crystal, symmetry, case, functional, atomic volume [Å³ per atom], experiment
C, R-3m, +2.4% biaxial strain in the (0001) plane, rev-vdW-DF2, 9.4, unstrained C (Fd-3m): volume 5.67 Å³/atom (diffraction)